DFT results

r2SCAN predicts that NiIrMo2Si2 (space group F-43m) has an average volume per atom of 15 Å³ per atom.
r2SCAN gives V6O (space group P-31m) an average volume per atom of 12 Å³ per atom.
SevenNet-l3i5 (machine-learned potential) gives H4Pb2CuO4Br2 (space group P4mm) an average volume per atom of 17 Å³ per atom.
PBEsol predicts that HgAlBSnO6 (space group R3) has an average volume per atom of 12 Å³ per atom.
PBEsol+D3(BJ) gives AgBGeSe4 (space group I-4) an average volume per atom of 22 Å³ per atom.
EAM (force field) predicts that gamma-TiAl (space group P4/mmm) has an average volume per atom of 17 Å³ per atom.
r2SCAN gives NbMnSr2O6 (space group I4/m) an average volume per atom of 12 Å³ per atom.
r2SCAN gives Pt3Pd5W4 (space group C2) an average volume per atom of 15 Å³ per atom.
r²SCAN+D3(BJ)-ATM predicts that C6H4Br2O2Se (space group Pc) (at p = 1.5 GPa) has an average volume per atom of 13 Å³ per atom. As measured, C6H4Br2O2Se (Pc) at ambient pressure has a volume of 13.96 Å³/atom (120 K, diffraction).
SevenNet-l3i5 (machine-learned potential) predicts that RhSn (space group Pnma) (+2.4% biaxial strain in the (100) plane) (remark: doubtful: it relaxed to a cell whose proportions differ from the given one's by over 8%) has an average volume per atom of 19 Å³ per atom. Experiment gives unstrained RhSn (P213) a volume of 16.90 Å³/atom (diffraction).
r2SCAN gives CaZnO2 (space group Pmmn) an average volume per atom of 12 Å³ per atom.
r2SCAN predicts that ruthenium monosilicide (space group P4/nmm) has an average volume per atom of 13 Å³ per atom.
r²SCAN+D4 gives C10H4Br2N4S4 (space group P2_1/c) (at p = 2 GPa) an average volume per atom of 13 Å³ per atom. In the lab, C10H4Br2N4S4 (P21/c) at ambient pressure shows a volume of 15.41 Å³/atom (296 K, diffraction).
r2SCAN gives Au3Ti (space group Pmmn) an average volume per atom of 17 Å³ per atom.
MACE-MPA-0 (machine-learned potential) gives Sn3CuAgAu7 (space group Imm2) (uniaxially strained by -1.2% along [010]) an average volume per atom of 19 Å³ per atom.
PBEsol predicts that Mo7Ni (space group P2/m) has an average volume per atom of 15 Å³ per atom.